First-principles data

We ran HSE06 on Cu7Si (space group Fm-3m) and found that its lowest optical-branch frequency at the BZ center (negative for an imaginary mode) is 82.16 cm-1.

We ran r2SCAN on YCoAl2 (space group Cmcm) (ε_[100] = +1.5%, uniaxial) (remark: without LO-TO splitting) and found that its highest optical phonon frequency at Γ is 358 cm-1.

We ran r2SCAN on MgHfPt2 (space group Fm-3m) and found that its heat of formation is -1.08 eV/atom.

When TaV2MoO6 (space group R3) (under 7.5 GPa) is calculated with MS1 (remark: doubtful), the net magnetization is 0.30 μB per atom.

When Al4PBiSb2 (space group P-4m2) is calculated with r2SCAN-L, the volume per atom is 27.4 A^3/atom.

We ran PET-OMAD-S (machine-learned potential) on Cd2Zn3S3Te2 (space group R3m) and found that its volume per atom is 24.7 A^3/atom.

We ran PBEsol on Mg2Mn2SiGe (space group Imma) (remark: not the ground state) and found that its bulk modulus B is 96 GPa.

We ran r2SCAN on Y2C3N6 (space group C2/m) ((001) in-plane biaxial strain of -1.5%) and found that its strain energy per atom is 3.200 meV per atom and its avg. in-plane stress (+ = tension) is -2.747 GPa.

We ran GLLB-SC on HfSi3C4 (space group P-4m2) and found that its computed lowest direct band-gap energy E_dir is 1.809 eV.

When BiSbTe3 (space group P2/m) is calculated with rVV10, the volume per atom is 35.2 A^3/atom.

Experiment gives Al2O3 (R-3c) a volume of 8.48 Å³/atom (diffraction). When Al2O3 (space group P63/mmc) is calculated with r2SCAN+D3(BJ), the volume per atom is 9.0 A^3/atom.

When MoTa2VC2 (space group Pm) is calculated with r2SCAN+SOC, the volume per atom is 12.7 A^3/atom.

When ZrOHI (space group R-3m) is calculated with rVV10 (remark: without LO-TO splitting), the highest optical phonon frequency at Γ is 1192 cm-1.

When MoB3 (space group R-3m) is calculated with PET-OMAD-S (machine-learned potential), the G_Hill is 203.2 GPa, the Young's modulus (Voigt–Reuss–Hill average) is 482.7 GPa, the elastic stiffness constant C11 is 553.4 GPa, the elastic stiffness constant C12 is 95.02 GPa, the elastic stiffness constant C13 is 157.7 GPa and the elastic stiffness constant C33 is 403.0 GPa.

When B4PAsSb2 (space group Pmm2) (under 12 GPa) is calculated with r2SCAN+D4, the computed lowest direct band-gap energy E_dir is 0.262 eV.

We ran MACE-MPA-0 (machine-learned potential) on Sn2Si7C (space group R3m) (+1.5% biaxial strain parallel to (0001), zero out-of-plane strain) and found that its strain energy per atom is 4.743 meV per atom and its avg. in-plane stress (+ = tension) is 2.344 GPa.